crystal; symmetry; measured; theory; remark; ΔEf [eV atom⁻¹]
CoGe₂Ni₃Si₂; Pm, #6; -; PET-OMat-S (machine-learned potential); -; -0.4
In₃PSb₂; Cmcm, #63; -; SCAN; doubtful: it includes the strain energy of another functional's geometry; 0.0
AgO₆ScSn₂; I-42m, #121; -; DFT (PBE); doubtful: it includes the strain energy of another functional's geometry; -1.6
BGa₃In₄N₈; Pm, #6; -; DFT (PBEsol); doubtful: it includes the strain energy of another functional's geometry; -0.2
Al₂O₆PbZr; I-42m, #121; -; DFT (PBEsol); -; -2.7
MoSe₂TaTe₂; P-6m2, #187; -; DFT-LDA; -; -0.4
AuCs₃Te; P6₃/mmc, #194; -; PET-OMAD-S (machine-learned potential); -; -0.4
Nb2GeSn; P-6m2; -; DFT (PBE); doubtful: it includes the strain energy of another functional's geometry; 1.0
AlGaO₄Zn; Imma, #74; -; DFT (PBEsol); -; -2.3
NbP; Fm-3m, #225; -; DFT-LDA; doubtful: the pseudopotential, basis or grid may have caused an error; -0.7
AlIn₂N₄Y; Cm, #8; -; PET-OMat-S (machine-learned potential); -; -0.6
orthorhombic NbPO5; Pnma; -; MACE-MPA-0+D3(BJ) (machine-learned potential); -; -2.6
Li₃Zn; I4/mmm, #139; -; PET-MAD-S 1.6 (machine-learned potential); -; -0.1
WMoS4; P-6m2; -; rev-vdW-DF2; -; -1.1
Hg₃Pb₂SeTe₄; Imm2, #44; -; r2SCAN meta-GGA; -; -0.2
L12 GaPt₃; -; formation enthalpy = -165 kJ/mol (powder, direct synthesis calorimetry at 1373 K); r2SCAN meta-GGA; -; -0.5
BP₂Sb; P-4m2, #115; -; DFT (PBE); -; 0.1
HfO₈Si₂Zr; I-4m2, #119; -; DFT (PBEsol); -; -3.3
ordered InAs₀.₅Sb₀.₅; P3m1, #156; -; WC; -; -0.1
Cd2Pb3Se2Te3; Cm; -; BLYP; doubtful: it includes the strain energy of another functional's geometry; -0.4
MoSiAs; P4/nmm; -; r2SCAN meta-GGA; -; -0.3
AlCInZr; P-6m2, #187; -; DFT-LDA; doubtful: it includes the strain energy of another functional's geometry; -0.3
Ba₃O₉Ti₂Zr; P4mm, #99; -; DFT (PBEsol); -; -3.2
GeO₂Zn; Pmc2₁, #26; -; DFT (PBEsol); -; -1.3